DFT results

## kesterite CZTS, +3.6% equibiaxial strain in (001)
PBEsol results
lowest optical phonon frequency at Γ (imaginary shown as negative): 74.58 cm^-1

## B19 TiAu, -3% equibiaxial strain in (100)
r2SCAN results
magnetic moment per atom: 0.54 μB per atom

## Cd2Zn2STe3 [Pm, #6]
M06-SX results
calculated band gap E_g: 0.91 eV

## SiSn [P6_3mc, #186], -2% equibiaxial strain in (0001)
HSE06 results
lowest optical phonon frequency at Γ (imaginary shown as negative): 30.65 cm^-1

## Ti3Mo2Si2C7 [R3m], -2.25% biaxial strain in the (0001) plane, other dimensions held
HSE06 results
ΔE vs. the undeformed cell: 19.43 meV per atom
mean in-plane stress σ_∥ (positive = tensile): -12.07 GPa

## In2GaAl3P6 [P3m1, #156]
PBEsol results
lowest optical phonon frequency at Γ (imaginary shown as negative): 41.09 cm^-1

## VCu [P4/mmm, #123], in the VPt lattice
r2SCAN results
remark: without LO-TO splitting
highest phonon wavenumber at q = 0 (without LO–TO splitting): 216 cm^-1

## Zr3PdAl3Ge2 [P-62m]
PBEsol+DMFT results
largest screened d-shell local moment in the paramagnetic phase: 0.000 μ_B
highest instantaneous on-site magnetic moment of the d electrons: 0.730 μ_B
quasi-particle mass in units of the bare band mass: 1.001

## Mo2BP [P6_3/mmc, #194]
r2SCAN results
ab-plane electron-phonon resistivity at room temperature: 48.33 μΩ·cm
ρ_ph(300 K) along c: 26.71 μΩ·cm
λ_e-ph: 1.223
electron mean free path λ (300 K): 2.385 nm

## Zr2NiP [Amm2, #38]
PET-OMat-S (machine-learned potential) results
lowest optical phonon frequency at Γ (imaginary shown as negative): 138.8 cm^-1

## trigonal BaSi2 [P-3m1], +1.2% uniaxial strain along [0001]
HSE06 results
remark: without LO-TO splitting
highest phonon wavenumber at q = 0 (without LO–TO splitting): 412 cm^-1
measured: BaSi2 (orthorhombic, Pnma): highest zone-centre phonon = 486 cm⁻¹ (film, Raman microscopy)

## BaLi2AlS4 [I222, #23], in the BaAg2AlS4 lattice
r2SCAN results
remark: doubtful
λ_e-ph: 0.850
electron mean free path λ (300 K): 1.575 nm

## Se (selenium) [Cmcm, #63]
rev-vdW-DF2 results
calculated band gap E_g: 0.59 eV
measured: Se (P3121): band gap = 1.8 eV (298 K)

## Na3InI5Cl [P1, #1]
PBEsol results
remark: doubtful
m_h* (harmonic average over directions): 1.052 mₑ

## ZrMn2As2 [I4/mmm, #139]
r2SCAN results
mean atomic volume: 16.6 Å^3/atom

## MgCdZnTe2Se [C2, #5]
AM05 results
mean atomic volume: 29.9 Å^3/atom